First-principles data

cubic Cs2ScTlCl6 (Fm-3m, No. 225), +1.6% biaxial strain in the (001) plane, other dimensions held by LDA => calculated smallest valence-to-conduction band gap at the same k-point 3.198 eV
MgZn5S6 (Cm), +1% uniaxial strain along [001] by HSE06@PBE => calculated smallest valence-to-conduction band gap at the same k-point 3.288 eV
rhombohedral YSc2Ga2N5 (R-3m, No. 166), on the lattice of YSc2In2N5 by r2SCAN => calculated smallest valence-to-conduction band gap at the same k-point 2.030 eV
O3-NaCoO2, at 20 GPa by GW (G0W0@PBE) => calculated smallest valence-to-conduction band gap at the same k-point 2.221 eV
trigonal HfZrS2Se2 (P-3m1, No. 164), +3% uniaxial strain along [1-100], other dimensions held by HSE06@PBE => calculated smallest valence-to-conduction band gap at the same k-point 1.600 eV
GeHf5N8 (F-43m) by HSE06@PBE => calculated smallest valence-to-conduction band gap at the same k-point 1.841 eV
ε-FeSi (P213), +0.8% biaxial strain in the (001) plane by GLLB-SC => calculated smallest valence-to-conduction band gap at the same k-point 0.382 eV; vs experiment: unstrained FeSi (cubic FeSi (B20), P213): smallest direct gap 0.07 eV (single crystal, 7 K, spectroscopic ellipsometry)
tetragonal Ba2SnZrO6 (P4/mmm, No. 123) by PBEsol => calculated smallest valence-to-conduction band gap at the same k-point 2.546 eV; vs experiment: BaZr0.5Sn0.5O3 (alloy, Pm-3m): band gap 4.2 eV (UV-vis diffuse reflectance at room temperature)